First-principles data

HSE12 run on tetragonal LaPb (001) (space group I4₁/amd, tetragonal), 11.0 Å slab finished: calculated VBM–CBM gap = 0.0 eV
HSE06 run on tetragonal CaRh₂Al₂ (100) (space group P4/mbm, tetragonal), 3.7 Å slab finished: calculated VBM–CBM gap = 0.0 eV
LDA run on Sn2SbAsSTe4 (space group C2/m) finished: calculated VBM–CBM gap = 0.0 eV
HISS run on Sc2Te3 (space group R-3), (10-10) surface, 8.1 Å film finished: calculated VBM–CBM gap = 1.3 eV
HSE06 run on CuMoO4-III (space group P-1), (001) surface, 5.8 Å film (remark: not the ground state) finished: calculated VBM–CBM gap = 2.7 eV
PBEsol run on rhombohedral HgCoS₂ (space group R3̄m, rhombohedral) finished: calculated VBM–CBM gap = 0.0 eV
HSE06+D3 run on rhombohedral VTe₂H (space group R3m, rhombohedral), two-dimensional crystal, 3 monolayers finished: calculated VBM–CBM gap = 1.3 eV
PBEsol+DMFT run on orthorhombic TiVO₄ (space group Pmc2₁, orthorhombic) finished: calculated VBM–CBM gap = 0.6 eV
HSE12s run on monoclinic HfAu₅ (space group C2/m, monoclinic) finished: calculated VBM–CBM gap = 0.0 eV
HSE06 run on orthorhombic IrNi₅Zn₆ (010) (space group Cmmm, orthorhombic), 6.1 Å slab finished: calculated VBM–CBM gap = 0.0 eV
r2SCAN+SOC run on HfW3C4 (space group C2/m) finished: calculated VBM–CBM gap = 0.0 eV
HSE06 run on hexagonal MgFe₂ (space group P6₃/mmc, hexagonal) finished: calculated VBM–CBM gap = 0.0 eV
LDA run on hexagonal TiTe₂ (space group P6₃mc, hexagonal) finished: calculated VBM–CBM gap = 0.0 eV [lab value: TiTe2 (P-3m1): band gap = 0 eV (metallic, no gap)]
LDA run on AuGa, thin (101̄0)-oriented layer, thickness ~10 Å, In replacing the outermost Ga atoms finished: calculated VBM–CBM gap = 0.0 eV
HSE06 run on tetragonal BaCa₂Au₂ (space group I4/mmm, tetragonal) finished: calculated VBM–CBM gap = 0.0 eV
HSE06 run on B8 BaO (112̄0), 3.7 Å slab finished: calculated VBM–CBM gap = 2.0 eV [lab value: bulk BaO (rocksalt, Fm-3m): band gap = 4.0 eV]
HSE06 run on monoclinic ordered CdS₀.₂₅Se₀.₇₅ (010) (space group C2/m, monoclinic), 3.9 Å slab finished: calculated VBM–CBM gap = 1.8 eV
DSH run on tetragonal Cs₂ThI₄Br₂ (space group I4/mmm, tetragonal) finished: calculated VBM–CBM gap = 5.3 eV
HSE06 run on MoWCrPdN (space group Pmmm) finished: calculated VBM–CBM gap = 0.0 eV
r2SCAN+rVV10+SOC run on rhombohedral Ti₂WMoC₄ (112̄0) (space group R3m, rhombohedral), 4.6 Å slab finished: calculated VBM–CBM gap = 0.0 eV
EV93 run on orthorhombic Sc₂S₂Te (010) (space group Immm, orthorhombic), 5.1 Å slab finished: calculated VBM–CBM gap = 1.8 eV
HSE06 run on CaMg2Cu2 (space group P-1) finished: calculated VBM–CBM gap = 0.0 eV
HSE06 run on tetragonal Fe₃Pt₂Ni (101) (space group P4/mmm, tetragonal), 10.3 Å slab finished: calculated VBM–CBM gap = 0.0 eV
N12 run on IrGeSe, thin (001)-oriented layer, thickness ≈ 14 Å, indices referred to the ordered cell, S substituted for the outermost Se finished: calculated VBM–CBM gap = 0.0 eV
optB88-vdW run on orthorhombic Rh₃In (100) (space group Pmmn, orthorhombic), 9.0 Å slab finished: calculated VBM–CBM gap = 0.0 eV
r2SCAN+rVV10 run on tetragonal Fe₂HfF₈ (110) (space group I4̄2m, tetragonal), 3.5 Å slab (remark: doubtful: the cell isn't fully relaxed) finished: calculated VBM–CBM gap = 0.8 eV
HSE06 run on orthorhombic HgS (space group Pmn2₁, orthorhombic) finished: calculated VBM–CBM gap = 1.3 eV [lab value: HgS (hexagonal, P3121): band gap = 2.0 eV (300 K)]
HSE06 run on Ba5Zn3Cd3 (space group P-6m2) finished: calculated VBM–CBM gap = 0.0 eV
HSE06+D3(BJ) run on monoclinic PtTa₂S₄Se₂ (space group C2/m, monoclinic), two-dimensional crystal, 2 monolayers finished: calculated VBM–CBM gap = 0.0 eV
r²SCAN run on monoclinic FeCoNi₂ (space group Pm, monoclinic) finished: calculated VBM–CBM gap = 0.0 eV
LDA run on monoclinic La₃Ni₄Si₂ (010) (space group C2/m, monoclinic), 8.0 Å slab finished: calculated VBM–CBM gap = 0.0 eV
PBEsol+D3 run on NaAuC2 (space group P4/mmm), (110) surface, 13.1 Å film finished: calculated VBM–CBM gap = 1.6 eV